formula	symmetry	case	functional	result	experiment
Sc<sub>2</sub>AlN<sub>3</sub>	P-3m1, trigonal	biaxial ε<sub>∥</sub> = -1.5%, (0001) plane	DFT (LDA)	elastic strain energy 8.151 meV/atom; direction-averaged in-plane stress σ<sub>ip</sub> (positive for tension) -8.986 GPa	-
MnIr	Pmma, orthorhombic	-	DFT-r2SCAN	net magnetic moment μ 0.0 μB/atom	-
ordered In<sub>0.5</sub>Ga<sub>0.5</sub>Sb<sub>0.25</sub>As<sub>0.75</sub>	R3m, rhombohedral	-	DFT-r2SCAN	average volume per atom 27 Å3/atom	-
PbHg<sub>2</sub>MgS<sub>4</sub>	I-4, tetragonal	-	MVS	harmonic average of the effective mass of holes over crystal directions 1.292 mₑ	-
NiAu<sub>2</sub>Sn<sub>2</sub>	P-6m2, hexagonal	-	PET-OMat-S (machine-learned potential)	E<sub>f</sub> -0.1 eV atom⁻¹	-
CoCu<sub>5</sub>	P2/m, monoclinic	-	DFT-r2SCAN	length of lattice vector a 3.619 angstrom; b 3.596 angstrom; c-axis lattice parameter 5.608 angstrom; D<sub>calc</sub> 9.060 g/cm³; mean nearest-neighbor separation 2.521 angstrom; mean interatomic distance between cobalt and its 12 nearest neighbouring atoms 2.535 angstrom	-
YLu<sub>3</sub>Zn<sub>2</sub>In<sub>2</sub>	P-4m2, tetragonal	-	PET-OMat-S (machine-learned potential)	Hill-averaged shear modulus G<sub>H</sub> 27.34 GPa; isotropic Young's modulus in the Voigt–Reuss–Hill (VRH) scheme 71.47 GPa; highest Gamma-point phonon wavenumber of the calculated cell 169.9 cm-1; energy relative to the composition-weighted average of Y<sub>2</sub>ZnIn and Lu<sub>2</sub>ZnIn in their Fm-3m forms 1.169 meV/atom; VRH Poisson's ratio 0.307; longitudinal wave velocity of the polycrystalline aggregate 3.390 km s⁻¹	-
InLa2	Cmcm	-	DFT-PBEsol	average volume per atom 32 Å3/atom	-
Cr2WRh9	P-3m1	-	DFT-r2SCAN	average volume per atom 14 Å3/atom	-
ScCoNi<sub>2</sub>B<sub>2</sub>	Cccm, orthorhombic	-	DFT-HSE06	calculated E<sub>g</sub> 0.0 eV	-
BiInF<sub>6</sub>	R-3, rhombohedral	-	DFT-PBEsol	elastic stiffness coefficient c<sub>33</sub> 35.03 GPa; elastic stiffness coefficient c<sub>44</sub> 20.09 GPa; VRH Poisson's ratio -0.017; longitudinal wave velocity of the polycrystalline aggregate 2.250 km s⁻¹; v<sub>t</sub> (polycrystal) 1.604 km s⁻¹; Debye characteristic temperature from elastic data 195.8 K	-
TiV<sub>3</sub>C<sub>2</sub>	P3m1, trigonal	-	DFT (LDA)	average volume per atom 11 Å3/atom	-
MgPb2SnS4	C2/m	at 3 GPa	DFT-r2SCAN	average volume per atom 23 Å3/atom	-
ordered Mg<sub>0.2</sub>Cd<sub>0.8</sub>O	I4/m, tetragonal	+2% equibiaxial strain in (100), other strain components zero	DFT-r2SCAN	minimum optical phonon frequency ω<sub>min</sub> at the Γ point (imaginary modes negative) -73.96 cm-1	-
Pt<sub>3</sub>Sn	P6<sub>3</sub>/mmc, hexagonal	-	PET-OMat-S (machine-learned potential)	average volume per atom 17 Å3/atom	Pt3Sn (Pm-3m): volume = 16.00 Å³/atom (diffraction)
Sc<sub>2</sub>BiGaO	P4/mmm, tetragonal	-	rMS-RPBEl	average volume per atom 20 Å3/atom	-